Simulation summary

formula	space group	system	theory	remark	result	expt.
1T-hafnium disulphide	P-3m1, trigonal	Cu_Hf center, 1 in 9	HSE06	doubtful: the moment doesn't fit the electron count, so bands are partly filled on this k-mesh	theoretical widest gap near the Fermi level 0.459 eV; theoretical gap between filled and empty levels 0.000 eV; net spin moment of the cell 2.75 μB; largest spin moment on one atom 0.567 μB	undoped HfS2 (1T octahedral layered, P-3m1): band gap 1.96 eV
RhPd7	Fm-3m, cubic	neutral B_i center, 32-atom cell	r2SCAN	-	largest shift of a host atom 0.131 Å	-
RbCrVCl6	-	(11-20) film, about 9 Å thick, with I for the outermost Cl	r2SCAN	-	largest spin moment on one atom 3.561 μB	-
Mg3IrGa3Ge2	P31m, trigonal	Al_Ge center, 1 in 6	PBEsol	-	density of states within about 0.4 eV of the Fermi level 0.317 states/eV per atom	-
FrNa2P	Pmmn	-	DD-RSH-CAM	-	theoretical widest gap near the Fermi level 0.827 eV; theoretical gap between filled and empty levels 0.827 eV	-
Y6ZnSe5	C2/m, monoclinic	neutral Va_Se center (site 3 of 3), 36-atom cell	LDA	-	density of states within about 0.4 eV of the Fermi level 0.448 states/eV per atom	-
Li2SrAsH	Cmcm	neutral Sr vacancy, 40-atom cell	MS-B86bl	doubtful: the moment doesn't fit the electron count, so bands are partly filled on this k-mesh	net spin moment of the cell 0.713 μB; largest spin moment on one atom 0.054 μB	-
Bi2Sb4S3Te6	Cm	-	PBEsol+D3(BJ)	-	theoretical smallest direct gap 0.397 eV	-
PdAg5Sn2	P3m1	neutral Pd vacancy, 32-atom cell, from the pure elements	HSE06	doubtful: it includes the strain energy of another functional's geometry	defect formation energy 1.20 eV	-
BeZn4Se3Te2	Imm2, orthorhombic	(100) facet, 4.0 Å film	LDA	-	electron affinity 3.64 eV	-
Lu4Se3S	Pm-3m, cubic	-	PET-MAD-S 1.6 (machine-learned potential)	-	transverse speed of sound in a polycrystal 2.001 km/s; elastic Debye temperature 239.9 K	-
Hg2OCl	P-1	Ga substituting for Hg (2-fold site), 1 in 16	HSE06	doubtful: it includes the strain energy of another functional's geometry	substitution energy -1.12 eV	-
V5Rh4Pd	P4/mmm	-	LDA	doubtful: it includes the strain energy of another functional's geometry	energy of formation -0.32 eV per atom	-
AgPbI3	Cmc21, orthorhombic	two-dimensional crystal, 1 layer	r2SCAN+D3(BJ)	-	electron affinity 3.64 eV	-
Ca2MoN3	P-1, triclinic	(100) facet, 9.8 Å film	r2SCAN+D3(BJ)	-	theoretical smallest direct gap 1.269 eV	-
Ba3Sr3Ge2O2	R-3m, rhombohedral	-	PBEsol	-	volume 27.7 Å³ per atom	-